1. Pt5Ga3 in #65: DFT-PBE mass density 16.07 g/cm3, average nearest-neighbor distance 2.636 Å, lattice parameter along the a axis 7.572 Å, b 8.074 Å, cell parameter along the c axis 4.004 Å, avg. NN distance at the Pt site (12 neighbors) 2.803 Å; vs observed: a = 7.44, b = 8.031, c = 3.948 Å (diffraction, on the paper's own axes)
2. Cd2ZnS3 in I-4m2, +1.5% biaxial strain in the (001) plane: DFT-PBE calculated band gap Eg 1.2 eV
3. Ga4Te2SeS, two-dimensional structure, biaxially strained in plane by -2.4%: DFT (LDA) average nearest-neighbor distance 2.425 Å, separation of the outermost nuclei along the surface normal 5.218 Å, shortest Te–X distance (X in the first shell) 2.583 Å, longest center-to-vertex distance in the Te coordination polyhedron 2.607 Å
4. Ru5Rh in #187: SevenNet-0 (machine-learned potential) E_form 0.0 eV per atom